Simulation summary

compound, space group, case, observed, method, remark, result
In₇AlP₂As₆, "Pm, No. 6", at 6 GPa, -, HSE03, -, calculated direct band gap 1.051 eV
Sc₂In₃Al₂N₇, "R3m, No. 160", +1% uniaxial strain along [0001], -, r²SCAN, -, V/N 11.1 Å^3/atom
FeNi₂, "Fd3̄m, No. 227", -, -, AM05, -, V/N 11.1 Å^3/atom
Ni₃Cu₃InSn, "Pmm2, No. 25", -, -, AM05, doubtful: it includes the strain energy of another functional's geometry, E_form 0.38 eV atom⁻¹
pyrochlore Y2Hf2O7, Fd-3m, -1% uniaxial strain along [001], -, r²SCAN, -, "ΔE vs. the undeformed cell 1.175 meV atom⁻¹; uniaxial stress (+ tensile, − compressive) -2.760 GPa"
tungsten(IV) sulfide, -, two-dimensional crystal, -, GGA-PBE, -, valence band maximum below the vacuum level 5.72 eV
InAlAsBi, Pmm2, -, -, GGA-PBE, -, V/N 31.5 Å^3/atom
hafnium(IV) selenide, -, "two-dimensional crystal, on the lattice of HfS2", -, r²SCAN, -, electron affinity χ 5.04 eV
Ge₄SnS₃Te₂, "I4mm, No. 107", -, -, LDA, -, D_calc 5.548 g/cc; mean NN distance 2.601 Å; unit-cell edge length a 4.001 Å; cell parameter along the c axis 28.44 Å; mean Ge-site bond distance (CN = 6) 2.834 Å
PrAlO₂S, "P4/mmm, No. 123", on the lattice of PrTiO2S, -, GGA-PBE, -, mean NN distance 2.236 Å; mean Al-site bond distance (CN = 4) 1.990 Å
CaSrPt₂O₆, "P6̄m2, No. 187", -, -, r²SCAN, -, electron effective mass m* 0.89 m_e
pre-perovskite PbTiO3, I4/m, -, "volume = 14.65 Å³/atom (293 K, diffraction)", GGA-PBE, -, V/N 15.3 Å^3/atom
Ru₃Ir, "Pmm2, No. 25", -, -, GGA-PBEsol, -, density of states within about 0.2 eV of the Fermi energy 0.814 states/eV per atom
B3 aluminium arsenide, -, -, volume = 22.67 Å³/atom (diffraction), GGA-PBEsol, -, V/N 23.0 Å^3/atom
cristobalite-type germanium(IV) oxide, "P4₁2₁2, No. 92", -1.2% biaxial strain in the (001) plane, -, PBE+D3(BJ), -, ΔE vs. the undeformed cell 0.610 meV atom⁻¹; mean in-plane stress (negative in compression) -0.507 GPa
CdSn3Cu2O6, P4mm, -2.25% biaxial strain in the (001) plane, -, PBE+D3(BJ), -, V/N 14.5 Å^3/atom